Computed values

lithium niobite (LiNbO2) (P63/mmc)
functional: HSE06
theoretical energy gap: 2.41 eV

sodium trichloride (NaCl3) (Pnma)
functional: HSE06
theoretical energy gap: 3.96 eV

MgH2 (P63/mmc)
functional: HSE06
theoretical energy gap: 0.60 eV

NaZnSb (P63/mmc)
functional: an optimally tuned hybrid with spin-orbit coupling
theoretical energy gap: 1.40 eV

lanthanum(III) telluride (La2Te3) (R-3c)
functional: HSE06
theoretical energy gap: 1.50 eV
observed: La2Te3 (I-43d): band gap = 1.4 eV

Au3InSe4 (Ibam)
functional: r2SCAN+rVV10
theoretical energy gap: 0.96 eV

AuLi3O3 (C2/m)
functional: DD-r2SCANH with spin-orbit coupling
theoretical energy gap: 4.82 eV

CsCdBr3 (Pnma)
functional: HSEsol
theoretical energy gap: 4.21 eV
observed: CsCdBr3 (P63/mmc): optical gap = 4.1 eV (experimental value quoted from earlier work)

cesium titanium iodide (Cs2TiI6) (P-3m1)
functional: HSE06
theoretical energy gap: 1.75 eV
observed: Cs2TiI6 (Fm-3m): band gap = 1.02 eV

NbO6ScSn2 (R3)
functional: HSE06
theoretical energy gap: 2.25 eV

LiYGa4 (P-6m2)
functional: r²SCAN
theoretical energy gap: 0.00 eV

gamma-magnesium orthogermanate
functional: GW (G0W0@r2SCAN)
theoretical energy gap: 6.53 eV
observed: Mg2GeO4 (spinel, Fd-3m): optical gap = 5.1 eV (film, spectroscopic ellipsometry)